Task: estimate the HSE06 result for the neutral S vacancy (VS) in La8AsSe4S3 in #166 (simulation box of 32 atoms).
Answer: density of states within about 0.4 eV of the Fermi level 0.441 states/eV per atom

Q: What does optB86b-vdW give for Nb4AlC3 in P63/mmc?
A: The density of states within about 0.4 eV of the Fermi level is 0.316 states/eV per atom.

Q: What does WC give for the neutral Ge vacancy (VGe) (site 4 of 5) in ordered Sn0.375Ge0.625 in #8 (simulation box of 32 atoms)?
A: The density of states within about 0.4 eV of the Fermi level is 0.205 states/eV per atom.

In the lab, ZnV2O4 (I41/amd) shows an ordered moment of 0.65 μB (for V, 1.8 K, neutron powder diffraction).
Q: What does r2SCAN give for ZnV2O4 in I41/amd (remark: doubtful: the run may have ended in a false, metastable or unconverged electronic or spin state)?
A: The density of states within about 0.4 eV of the Fermi level is 0.448 states/eV per atom and the largest spin moment on one atom is 1.554 μB.

Q: What does LDA give for VSn3SSe7 in #6?
A: The density of states within about 0.4 eV of the Fermi level is 0.395 states/eV per atom, the spin polarisation near the Fermi level is 43.45 % and the largest spin moment on one atom is 1.012 μB.

As measured, Fe3Al (Fm-3m) has an ordered moment of 1.46 μB (D03, for Fe, 298 K, A site, neutron diffraction).
Q: What does TM give for D03-ordered Fe3Al?
A: The density of states within about 0.4 eV of the Fermi level is 0.936 states/eV per atom, the spin polarisation near the Fermi level is -36.86 % and the largest spin moment on one atom is 2.339 μB.

Q: What does PBEsol give for a neutral N-on-C antisite in CoCN2 in P63/mmc (32-atom cell)?
A: The density of states within about 0.4 eV of the Fermi level is 0.415 states/eV per atom.

Task: estimate the mBEEF result for Mg2Ni3B in R-3m.
Answer: density of states within about 0.4 eV of the Fermi level 0.418 states/eV per atom

Q: What does BLYP give for neutral antisite In on the Ag sublattice (InAg) in Zr5AgIn3 in #193 (simulation box of 36 atoms)?
A: The density of states within about 0.4 eV of the Fermi level is 0.957 states/eV per atom.

Task: estimate the HSE06 result for ZrTaSi in #189.
Answer: density of states within about 0.4 eV of the Fermi level 0.656 states/eV per atom

Q: What does PBEsol give for neutral antisite Al on the Pt sublattice (AlPt) in Rh2PtAl in #119 (simulation box of 32 atoms)?
A: The density of states within about 0.4 eV of the Fermi level is 0.920 states/eV per atom.

Task: estimate the vdW-DF3-opt2 result for HfNb2C2 in #12.
Answer: density of states within about 0.4 eV of the Fermi level 0.342 states/eV per atom

Task: estimate the PBEsol result for a Mn atom occupying a Fe lattice site (MnFe) in FeIrPt6 in #12 (1/4 substitution).
Answer: density of states within about 0.4 eV of the Fermi level 0.975 states/eV per atom, spin polarisation near the Fermi level 12.26 %, net spin moment of the cell 17.33 μB and largest spin moment on one atom 3.423 μB

Task: estimate the PBEsol result for Hf2CuNi5 in #25.
Answer: density of states within about 0.4 eV of the Fermi level 0.546 states/eV per atom and energy of mixing from HfNi3 and HfCu3 in the Pmmn structure -1.721 meV/atom

Q: What does OFR2 give for neutral antisite Ti on the Mo sublattice (TiMo) (next to 7 Nb and 1 Ti) in TiNb5Mo6 in #71 (simulation box of 24 atoms)?
A: The density of states within about 0.4 eV of the Fermi level is 0.953 states/eV per atom.

Q: What does MS0 give for neutral antisite Mg on the Pd sublattice (MgPd) (site 1 of 4) in Mg2Pd9Au in #123 (simulation box of 24 atoms)?
A: The density of states within about 0.4 eV of the Fermi level is 0.767 states/eV per atom.

Q: What does HSE06 give for InB4Sb5 in Cm?
A: The density of states within about 0.4 eV of the Fermi level is 0.052 states/eV per atom.

Task: estimate the r2SCAN result for a Cd atom occupying an Ir lattice site (CdIr) in IrAl3 in #194 (25% Cd-doped) (remark: doubtful: the cells may differ in a second way, such as a distortion that only some of them made, so their differences needn't come from the stated change).
Answer: density of states within about 0.4 eV of the Fermi level 0.236 states/eV per atom

Q: What does r2SCAN give for Ni2Pd4Ge3 in #38?
A: The density of states within about 0.4 eV of the Fermi level is 0.334 states/eV per atom and the energy of mixing from Pd2Ge and Ni2Ge in the P-62m structure is 86.34 meV/atom.

Task: estimate the PBEsol+D3(BJ)+SOC result for a Ga atom occupying a Nb lattice site (GaNb) in NbAu2 in #191 (1/9 substitution).
Answer: density of states within about 0.4 eV of the Fermi level 0.415 states/eV per atom

Task: estimate the optB86b-vdW result for a Ga atom occupying a Sn lattice site (GaSn) (site 2 of 3) in Ca2AgZn3Sn4 in #21 (1/12 substitution).
Answer: density of states within about 0.4 eV of the Fermi level 0.279 states/eV per atom

Task: estimate the HSE06 result for a Ba atom occupying a La lattice site (BaLa) in LaRh3Ga2 in #191 (1/6 substitution).
Answer: density of states within about 0.4 eV of the Fermi level 0.382 states/eV per atom

Task: estimate the HSE06 result for a neutral P interstitial in Y2Pt6P in C2/m (36-atom cell).
Answer: density of states within about 0.4 eV of the Fermi level 0.321 states/eV per atom

Q: What does r2SCAN give for HfTi4MoN6 in #12?
A: The density of states within about 0.4 eV of the Fermi level is 0.394 states/eV per atom.

Task: estimate the r2SCAN+D3(BJ)-ATM result for Sc8PdCu2 in #12.
Answer: density of states within about 0.4 eV of the Fermi level 0.840 states/eV per atom

Task: estimate the optB88-vdW result for neutral antisite Pt on the Al sublattice (PtAl) (next to 6 Al, 4 Cu and 2 Pt) in Pt3Cu2Al3 in #99 (simulation box of 32 atoms).
Answer: density of states within about 0.4 eV of the Fermi level 0.374 states/eV per atom

Q: What does rev-vdW-DF2 give for YScB4 in #191?
A: The density of states within about 0.4 eV of the Fermi level is 0.317 states/eV per atom.

Task: estimate the PBEsol result for HfTiIrAl8 in #139.
Answer: density of states within about 0.4 eV of the Fermi level 0.428 states/eV per atom and energy of mixing from Hf2IrAl8 and Ti2IrAl8 in the P4/mmm structure 4.399 meV/atom

Task: estimate the LDA result for ordered Sn0.375Ge0.375Si0.25 in #6.
Answer: density of states within about 0.4 eV of the Fermi level 0.069 states/eV per atom

Task: estimate the PBEsol result for ordered Ta0.5Nb2.5Cd2 in #65.
Answer: density of states within about 0.4 eV of the Fermi level 0.648 states/eV per atom and energy of mixing from Ta3Cd2 and Nb3Cd2 in the I4/mmm structure -2.735 meV/atom

Task: estimate the HSE12s result for an Au atom occupying an Ag lattice site (AuAg) (site 2 of 3) in PtAg5 in #187 (1/20 substitution) (remark: doubtful).
Answer: density of states within about 0.4 eV of the Fermi level 0.289 states/eV per atom

Q: What does optPBE-vdW give for Ti3SnO in #63?
A: The density of states within about 0.4 eV of the Fermi level is 0.817 states/eV per atom.